DFT (PBEsol) predicts that hexagonal ordered Hf0.375Zr0.625N [P-6m2, #187] (P-6m2 order with 38% unlike pairs) (remark: doubtful: it includes the strain energy of another functional's geometry) has a total energy with respect to the P3m1-ordered phase of -0.490 meV/atom.
DFT-LDA gives rhombohedral In (indium) [R-3m, #166] (remark: doubtful) a density of states within about 0.4 eV of the Fermi energy of 0.454 states/eV per atom.
Measurements on Mn2O3 (Pbca) find an ordered moment of 3.3 μB (for Mn, 2 K, neutron powder diffraction). revPBE+U gives rhombohedral Mn2O3 (manganese sesquioxide) [R-3c, #167] (spins ferromagnetic) a largest single-site spin moment (m_max) of 3.697 Bohr magnetons.
DFT (PBE) gives GaAlN2 [R3m] (+3% biaxial strain in the (0001) plane) an a-axis length of 3.259 Å, a unit cell dimension c of 15.34 Å, a density ρ of 4.404 g/cm³, an avg. NN distance r_NN of 1.938 Å, a smallest first-neighbour distance of gallium of 1.985 Å and a longest center-to-vertex distance in the Ga coordination polyhedron of 1.993 Å.
PBE+D3 predicts that rhombohedral Na3S3SbSe [R3m, #160] (remark: doubtful) has an electron effective mass m* of 0.78 m_0.
DFT (PBE) predicts that monoclinic ordered Mg0.5Zn0.5O [Cm, #8] (+3% uniaxial strain along [001]) has an average volume per atom of 12.4 A^3/atom.
DFT (PBEsol) gives trigonal NiPdPt [P3m1, #156] an average volume per atom of 13.5 A^3/atom.
DFT (PBE) gives a sheet of WMoO6 (+2% uniaxial strain in its plane, at right angles to a shortest lattice vector) a reciprocal of the direction-averaged inverse hole effective mass of 1.296 m_0, a ΔE vs. the undeformed cell of 2.254 meV/atom and a 2D uniaxial stress σ (positive in tension) of 2.228 N/m.
DFT-LDA predicts that monoclinic GeO8Sc4 [C2/m, #12] (remark: doubtful) has a reciprocal of the direction-averaged inverse hole effective mass of 6.512 m_0.
Measurements on PbF2 (Fm-3m) find an electronic permittivity of 2.9 (fluorite, approximate value) and a refractive index of 1.73 (cubic, at 2000 nm). DFT-LDA gives β-lead(II) fluoride a lowest Γ-point phonon frequency excluding acoustic modes (imaginary reported as negative) of 125.7 cm^-1, a relative permittivity ε_r (electronic contribution, averaged over directions) of 3.460, a polarization-averaged long-wavelength refractive index of 1.860 and a Δn (n_e − n_o) of 0.000.
PBE+D3 predicts that rhombohedral Sb2Se2Te [R3m, #160] (+2% biaxial strain in the (0001) plane, other dimensions held) has a ΔE vs. the undeformed cell of 7.115 meV/atom and a half-trace of the in-plane stress tensor (compression negative) of 1.923 GPa.
DFT (PBE) gives orthorhombic AgCo3 [Pmmm, #47] a magnetization M of 1.25 Bohr magnetons per atom.
DFT (PBE) predicts that cubic strontium nickel molybdate has a magnetization M of 0.20 Bohr magnetons per atom.
HSE06@PBE gives cubic ordered CdSe0.25S0.75 [P-43m, #215] a theoretical band-gap energy of 1.82 eV.
r2SCAN+D3(BJ)-ATM predicts that tetragonal ordered Ta0.5Nb0.5Ru [P4mm, #99] (+4.5% biaxial strain in the (110) plane, other dimensions held) has a density of states within about 0.4 eV of the Fermi energy of 0.717 states/eV per atom.
LAK gives orthorhombic Al6TaTi [Cmmm, #65] a density of states within about 0.2 eV of the Fermi energy of 0.261 states/eV per atom.
MACE-MPA-0 (machine-learned potential) gives AlGa [P4/mmm] (at 2 GPa) a lowest Γ-point phonon frequency excluding acoustic modes (imaginary reported as negative) of 138.9 cm^-1.
r2SCAN+rVV10 predicts that trigonal MoNbSe2Te2 [P3m1, #156] has an average volume per atom of 24.2 A^3/atom.
DFT (PBEsol) gives tetragonal Fe2MnNi3 [P4/mmm, #123] (+0.5% biaxial strain in the (001) plane) an a-axis length of 2.465 Å, a unit cell dimension c of 10.65 Å, a density ρ of 8.795 g/cm³, an avg. NN distance r_NN of 2.465 Å, a smallest first-neighbour distance of iron of 2.465 Å and a longest center-to-vertex distance in the Fe coordination polyhedron of 2.507 Å.
MACE-MPA-0 (machine-learned potential) gives vacancy-ordered double perovskite cesium hexaiodostannate a bulk modulus B_0 of 9 GPa.
DFT (PBE) predicts that rhombohedral sodium niobate [R3c, #161] (+1.5% uniaxial strain along [0001], other dimensions held) has an electron effective mass m* of 1.02 m_0.
DFT (r2SCAN) predicts that TmNiAs [F-43m] has a density of states within about 0.2 eV of the Fermi energy of 2.829 states/eV per atom, a mean Fermi velocity ⟨v_F⟩ of 0.419 10⁵ m/s, a spin polarisation of the electronic states near the Fermi level of -95.03 % and a largest single-site spin moment (m_max) of 1.681 Bohr magnetons.
DFT (PBEsol) predicts that monoclinic Ge3Si7VW4 [Cm, #8] (-3.6% biaxial strain in the (100) plane) has an average volume per atom of 12.9 A^3/atom.
DFT (PBEsol) predicts that tetragonal Al4CuRh [P4/mmm, #123] has a density ρ of 4.626 g/cm³, an avg. NN distance r_NN of 2.524 Å, an a-axis length of 4.240 Å, a unit cell dimension c of 5.479 Å and a mean distance between the rhodium site and the 10 closest atoms of 2.567 Å.